Computed values

W2MoO9 (#65), +2.4% biaxial strain in the (001) plane; PET-OMat-S (machine-learned potential); V/N 16 Å3/atom
BiSbNb2Cl16 (C2), +2% uniaxial strain along [010]; PET-OMat-S+D3(BJ) (machine-learned potential); V/N 29 Å3/atom
TlBiS2 (R-3m); r2SCAN; V/N 27 Å3/atom; vs lab value: volume 26.59 Å³/atom (295 K, diffraction)
FePt (Pm-3m); EAM (force field) (remark: not the ground state); V/N 12 Å3/atom; vs lab value: FePt (P4/mmm): volume 13.70 Å³/atom (diffraction)
AlB3N2As2 (#156); GFN1-xTB (tight binding); V/N 12 Å3/atom
elemental selenium (#221); PBEsol; V/N 22 Å3/atom; vs lab value: Se (P21/c): volume 30.28 Å³/atom (diffraction)
wurtzite copper monochloride, -2% uniaxial strain along [1-100]; PBE; V/N 20 Å3/atom; vs lab value: unstrained CuCl (P63mc): volume 21.25 Å³/atom (diffraction)
Ag2CuSn (#25), at 15 GPa; PET-MAD-S 1.6 (machine-learned potential); V/N 15 Å3/atom
ilmenite sodium metabismuthate; CHGNet 0.3.0 (machine-learned potential); V/N 15 Å3/atom; vs lab value: volume 14.31 Å³/atom (diffraction)
CdZnS2 (#186), +1% biaxial strain in the (10-10) plane; Stillinger-Weber (force field); V/N 22 Å3/atom
H2CdSnO4 (#6); LDA; V/N 10 Å3/atom
CoPtCu (#156); MACE-MPA-0 (machine-learned potential) (remark: not the ground state); V/N 13 Å3/atom
ZrTi2Nb2N5 (R3m), -1.2% uniaxial strain along [0001]; r2SCAN; V/N 10 Å3/atom
GeSi2N4 (#6), +3% biaxial strain in the (001) plane; GFN1-xTB (tight binding); V/N 12 Å3/atom
YGa2 (#191); PBE; V/N 21 Å3/atom; vs lab value: volume 21.05 Å³/atom (diffraction)
ZnF2 (Pbcn); r2SCAN; V/N 11 Å3/atom; vs lab value: ZnF2 (P42/mnm): volume 11.56 Å³/atom (293 K, diffraction)